Computed values

alpha-AlO(OH) by HSE06+D3 => calculated direct gap E_g^dir 7.99 eV
CdO (Fm-3m) by vdW-DF-cx => longitudinal sound speed c_l 5.05 km s⁻¹, transverse acoustic velocity 2.45 km s⁻¹, T_Debye 349 K; vs observed: Debye temperature = 415 K (cubic)
monoclinic B2S3 (P21/c) by MACE-MPA-0 (a learned potential that was trained on PBE), at its own relaxed structure and not DFT's => cell volume per atom 25 A^3/atom; vs observed: volume = 20.04 Å³/atom (diffraction)
Th2Se5 (Pbcn) by BEEF-vdW => a 8.073 Å, b-axis lattice constant 10.803 Å, c lattice constant 8.077 Å; vs observed: a = 7.922, b = 10.716, c = 7.938 Å (diffraction, on the paper's own axes)
inverse spinel Fe2TiO4 (Imma, no. 74) by DFT-LDA => a 5.658 Å, b-axis lattice constant 5.928 Å, c lattice constant 8.234 Å
rock-salt AgBr (Fm-3m) by r2SCAN+D4 => B_0 48 GPa; vs observed: bulk modulus = 40.5 GPa (rock salt, single crystal, 300 K, adiabatic, from single-crystal elastic constants, ultrasonic pulse)
YB6 (Pm-3m, no. 221) by r2SCANh => isotropic modulus of rigidity 84.2 GPa, isotropic Young's modulus 219 GPa, orientation-averaged Poisson's ratio 0.299, elastic modulus C11 488 GPa, elastic modulus C12 28.8 GPa, elastic modulus C13 28.8 GPa; vs observed: Young's modulus = 383 GPa
defect chalcopyrite HgIn2Te4 (I-4, no. 82) by HSEsol => formation enthalpy -0.4 eV per atom
spherocobaltite (CoCO3) by RPBE => Co spin magnetic moment m_s 2.53 Bohr magnetons
lawsonite (CaAl2Si2O7(OH)2·H2O) (Cmcm, no. 63) by r2SCAN+rVV10 => formation enthalpy -2.6 eV per atom; vs observed: formation enthalpy = -4879.1 kJ/mol for CaAl2Si2O7(OH)2(H2O) (lawsonite, single crystal)
Fe3Si (Fm-3m) by AM05 => formation enthalpy -0.4 eV per atom; vs observed: formation enthalpy = -93.8 kJ/mol (298 K)
chalcopyrite CuFeS2 by hybrid DFT (HSE06) => calculated direct gap E_g^dir 1.73 eV; vs observed: CuFeS2 (I-42d): smallest direct gap = 0.76 eV (film, spectroscopic ellipsometry)
marcasite-type RuP2 (Pnnm) by DFT (r2SCAN) => formation enthalpy -0.7 eV per atom
CsCdAuS2 (Cmme) by DFT (PBE) => cell volume per atom 30 A^3/atom; vs observed: volume = 27.93 Å³/atom (diffraction)
MAX-phase V2GeC by optB88-vdW => isotropic modulus of rigidity 99.2 GPa, isotropic Young's modulus 251 GPa, orientation-averaged Poisson's ratio 0.268, elastic modulus C11 284 GPa, elastic modulus C12 123 GPa, elastic modulus C13 134 GPa
alpha-quartz GeO2 (P3_121, no. 152) by rVV10 => cell volume per atom 14 A^3/atom; vs observed: volume = 13.53 Å³/atom (diffraction)
filled skutterudite CeOs4P12 by r2SCAN+rVV10 (remark: in its own antiferromagnetic order) => magnetic moment per atom 0.0 Bohr magnetons per atom
Re2C (P6_3/mmc, no. 194) by vdW-DF2 => B_0 335 GPa; vs observed: bulk modulus = 375 GPa (single crystal, single-crystal XRD under compression)
1T-TiSe2 by optB88-vdW => B_0 36 GPa
In (I4/mmm, no. 139) by r2SCAN+D3 => cell volume per atom 26 A^3/atom; vs observed: volume = 26.02 Å³/atom (diffraction)
BaSn5 (P6/mmm) by PBE+D3 => a 5.368 Å, c lattice constant 7.037 Å; vs observed: a = 5.37, c = 7.097 Å (hexagonal, single crystal, 300 K, single-crystal X-ray diffraction)
FeSb2O4 (P42/mbc) by HSE06+D3 (remark: D3 may have made this false; the highest polar mode's) => ν_TO(Γ) 724 cm⁻¹
Ba2ZnSi2O7 (C2/c, no. 15) by PBE0 => ε_inf 2.87
CoP3 (Im-3, no. 204) by PET-OMat (a learned potential that was trained on PBE), at its own relaxed structure and not DFT's => formation enthalpy -0.5 eV per atom; vs observed: formation enthalpy = -65 kcal/mol, or -0.705 eV/atom (298 K)